With M06, we obtain for M-type YTaO4 a theoretical widest gap near the Fermi level of 6.619 eV and a theoretical gap between filled and empty levels of 6.619 eV. In the lab, it shows a band gap of 5.0 eV (transmittance). With HISS, we obtain for a neutral vacant oxygen site (site 2 of 2) in monoclinic NaZnSO4F in C2/c, #15 (32-atom supercell) a theoretical widest gap near the Fermi level of 6.519 eV and a theoretical gap between filled and empty levels of 6.519 eV. With PET-OMAD-S (machine-learned potential), we obtain for monoclinic Au2CuSn3 in C2/m, #12 a volume of 21 Å³/atom. With HSE, we obtain for tetragonal TiPd7(100) in I4/mmm, #139 (t_film = 7.7 Å) a density of states within about 0.2 eV of the Fermi level of 0.316 states/eV per atom. With r²SCAN+rVV10, we obtain for cubic Sc2RuNi(110) in Fm-3m, #225 (t_film = 6.7 Å) a theoretical band gap of 0.0 eV. With GGA-PBEsol, we obtain for a (110) film of HoPO4 (about 10 Å thick, with S for the outermost O) a mean distance to the nearest neighbour of 1.752 Å, a height between the outermost atoms of 10.32 Å and a distance from a replaced site to the nearest atom of the rest of the film of 2.015 Å. With HSE, we obtain for the (110) surface of InAu2Sb in P4/mmm (5.6 Å film) a theoretical band gap of 0.0 eV. Calculations on neutral sulfur on the selenium site (site 5 of 5) in monoclinic Nb2W2S3Se5 in Pm, #6 (24-atom supercell) with rVV10 yield a density of states within about 0.4 eV of the Fermi level of 0.468 states/eV per atom. With GGA-PBEsol, we obtain for Ge substituting for Al in MoRu3Al2 in P4/mmm (1 in 8) a density of states within about 0.4 eV of the Fermi level of 0.591 states/eV per atom. With HSEsol, we obtain for As substituting for Ge (4-fold site) in Ca2Ir4InGe3 in P-4m2 (16.7% As) a density of states within about 0.4 eV of the Fermi level of 0.340 states/eV per atom. With r²SCAN+rVV10, we obtain for tetragonal ScNi2P2(100) in I4/mmm, #139 (t_film = 5.6 Å) a surface energy of 1.9 J/m2. Calculations on tetragonal ZrIn3(100) in I4/mmm, #139 (t_film = 10.6 Å) with WC yield a work function of 4.2 eV. With r²SCAN, we obtain for ZrCoCu4 in F-43m a lattice constant a of 6.829 Å. With HSE, we obtain for the (010) surface of Hg3Zn2Se2Te3 in Cm (8.7 Å film) an electron affinity of 3.9 eV. With HSEsol, we obtain for orthorhombic MgPdGa(100) in Pnma, #62 (t_film = 11.6 Å) a work function of 3.8 eV. With HSE12s, we obtain for Si substituting for Al in MnCu2Al Heusler alloy in Fm-3m (25% Si) a net spin moment of the cell of 17.7 μB and a largest spin moment on one atom of 4.494 μB.